First-principles data

triclinic NaVGe3O8 (P-1, #2) by PBE+U -> largest spin moment on one atom 1.870 μB
ε-iron by PBEsol -> volume 10 Å³/atom [observed: Fe (Im-3m): volume = 11.64 Å³/atom (10 K, diffraction)]
trigonal BaSc2Si2O8 (P-3c1, #165) by PBE (remark: doubtful) -> hole mass (harmonic mean over directions) 6.748 m_e
LiTaSe3 (R-3c) by PET-OMAD-S (machine-learned potential) -> formation energy -0.7 eV/atom
tetragonal Si3C (P-4m2, #115), +2.4% biaxial strain in the (001) plane by GFN1-xTB (tight binding) -> density of states within about 0.2 eV of the Fermi level 0.109 states/eV per atom, energy relative to the unstrained cell 10.98 meV/atom, mean in-plane stress, positive in tension 4.582 GPa
monoclinic HfNbN2 (C2/m, #12), +2.4% uniaxial strain along [100] by PBE -> lattice constant a 12.53 Å, lattice constant b 3.052 Å, lattice constant c 5.328 Å, density 10.93 g/cm³, mean distance to the nearest neighbour 2.223 Å, shortest distance from Hf to its first shell of neighbours 2.232 Å
monoclinic InAl5N6 (Cm, #8) by PBEsol+D3(BJ) -> hole mass (harmonic mean over directions) 0.846 m_e
rock-salt hafnium mononitride by TPSS -> volume 12 Å³/atom [observed: volume = 11.53 Å³/atom (diffraction)]